DFT results

Within PBE0@PBE, calcite-type CO₃Zn is found to have a calculated bandgap energy of 6.68 eV. Within PBE, α-Zr (pressurized to 1.5 GPa) (remark: without LO-TO splitting) is found to have a maximum zone-center phonon frequency (no LO-TO splitting) of 159 cm^-1. CuAu-ordered GaP₀.₅As₀.₅ was studied in B3LYP, where its calculated bandgap energy equals 2.30 eV. Measurements on GaP0.5As0.5 (alloy, F-43m) find a band gap of 2.0 eV (300 K). Within PBE+D3, fluorite-type SrCl2 (Fm-3m) (-3% uniaxial strain along [111]) is found to have a calculated lowest direct band-gap energy E_dir of 5.511 eV. When unstrained SrCl2 (Fm-3m) is measured, the band gap is 7.5 eV (Cl K and L2). Within PBEsol, Cd2ZnGe (F-43m) is found to have a density of 7.761 g/cm^3, an average nearest-neighbor distance of 2.932 Å, a lattice parameter a of 6.772 Å and an average distance from the Cd site to its 8 nearest neighbors of 2.932 Å. Within SevenNet-l3i5+D3(BJ) (machine-learned potential), c-BP (pressurized to 20 GPa) is found to have a volume per atom of 10.3 Å³/atom. Experiment gives BP (F-43m) at ambient pressure a volume of 11.77 Å³/atom (diffraction). Ga2AlAs3 (I-4m2) was studied in PET-OMAD-S (machine-learned potential), where its Debye characteristic temperature from elastic data equals 324.4 K. Within PBE, C₂HfSi (P4̄m2) is found to have a softest optical mode frequency at q = 0 (negative if unstable) of 220.3 cm^-1. Within PBEsol, B₂NP (P4̄m2) is found to have a softest optical mode frequency at q = 0 (negative if unstable) of 401.7 cm^-1. Within LDA, Si₄VW (Cmmm) (same cell size and shape as TaWSi₄) is found to have a density of states within about 0.2 eV of the Fermi energy of 0.349 states/eV per atom. zinc-blende GaP (F-43m) (+1.5% biaxial strain in the (001) plane, other dimensions held) was studied in PBE+rVV10L, where its directional harmonic mean hole mass ⟨1/m_h*⟩⁻¹ equals 0.184 mₑ, its strain energy equals 4.760 meV per atom and its average of the two in-plane principal stresses (tension taken as positive) equals 2.568 GPa. In experiments on unstrained GaP (zincblende, F-43m), the hole mass is 0.5 m_e (300 K). beta1-Ni₃Si (uniaxial strain ∥ [110]: -0.8%) was studied in PBEsol, where its average v_F equals 1.687 10⁵ m/s, its directionally averaged bare plasma frequency equals 1.832 eV, its directionally averaged resistivity–mean free path product equals 24.65 10⁻¹⁶ Ω m², its strain energy equals 0.684 meV per atom and its axial stress under uniaxial loading (tensile positive) equals -2.709 GPa. Within PBE, B1 BrK (pressurized to 3 GPa) (remark: doubtful) is found to have a mean linear thermal expansivity at 300 K of 20.61 10⁻⁶/K and a mean Gruneisen parameter ⟨γ⟩ (300 K) of 1.326. When BrK (Fm-3m) at ambient pressure is measured, the linear thermal expansion coefficient is 43 10⁻⁶/K (293 to 333 K) and the Grüneisen parameter is 1.68 (298.15 K, thermodynamic). rock-salt NSc (Fm3̄m) (pressurized to 2 GPa) was studied in LDA, where its density of states within about 0.2 eV of the Fermi energy equals 0.037 states/eV per atom. CsCl-type RuSc (-1% isotropic strain within the (001) plane) was studied in r2SCAN, where its density of states within about 0.2 eV of the Fermi energy equals 0.777 states/eV per atom, its average v_F equals 5.952 10⁵ m/s, its directionally averaged bare plasma frequency equals 7.615 eV, its intraband plasma energy for polarisation parallel to the basal plane equals 7.640 eV, its c-axis unscreened plasma energy equals 7.566 eV and its directionally averaged resistivity–mean free path product equals 6.566 10⁻¹⁶ Ω m². ordered Sn₀.₂₅Si₀.₇₅ (P4̄m2) was studied in PET-OMAD-S (machine-learned potential), where its single-crystal elastic constant C44 equals 44.25 GPa, its ν (Hill average) equals 0.287, its Vickers hardness (empirical model) equals 5.336 GPa, its isotropic aggregate V_P equals 5.708 km/s, its polycrystalline transverse sound velocity equals 3.119 km/s and its Debye characteristic temperature from elastic data equals 363.1 K.